r2SCAN gives VNbTaN3 (Pm) (biaxial ε_∥ = -1.2%, (100) plane) a cell volume per atom of 10.0 Å3/atom. PBE+D3(BJ) predicts that InAgSSe (P3m1) has a cell volume per atom of 26.3 Å3/atom. PBE predicts that cubic CdTe has a cell volume per atom of 36.8 Å3/atom. As measured, it has a volume of 34.01 Å³/atom (diffraction). SevenNet-l3i5 (machine-learned potential) predicts that Zr2HfPb3O9 (P3m1) (biaxial ε_∥ = -1.5%, (0001) plane) has a cell volume per atom of 14.8 Å3/atom. PET-OMAD-S+D3(BJ) (machine-learned potential) predicts that Al4In3P3As4 (R3m) has a cell volume per atom of 23.3 Å3/atom. PBEsol predicts that HfRuSi (F-43m) has a cell volume per atom of 17.8 Å3/atom. PBEsol gives Al2GaScO6 (R3) (biaxial ε_∥ = +1.5%, (0001) plane) a cell volume per atom of 9.9 Å3/atom. GFN1-xTB (tight binding) gives SiSn (Pm-3m) a cell volume per atom of 17.2 Å3/atom. r2SCAN gives ordered Ga0.5Al0.5N (P3m1) a cell volume per atom of 11.1 Å3/atom. LDA predicts that GaScYN3 (Imm2) has a cell volume per atom of 11.5 Å3/atom. PBEsol predicts that Ti2CO2 (I-4m2) has a cell volume per atom of 12.6 Å3/atom. PBE predicts that Sb (Pm-3m) (at 1 GPa) has a cell volume per atom of 29.6 Å3/atom. When Sb (Pm-3m) at ambient pressure is measured, the volume is 31.55 Å³/atom (diffraction). PBE predicts that NbSiC2 (R3m) has a cell volume per atom of 12.4 Å3/atom. PET-OMat-S+D3(BJ) (machine-learned potential) gives TiSiC2 (P63mc) a cell volume per atom of 11.6 Å3/atom. GFN1-xTB (tight binding) predicts that ordered In0.8Ga0.2P0.4As0.6 (R3m) (biaxial ε_∥ = -0.5%, (11-20) plane) has a cell volume per atom of 26.2 Å3/atom. MACE-MPA-0 (machine-learned potential) gives WCo3PtNi3 (P-4m2) a cell volume per atom of 12.0 Å3/atom.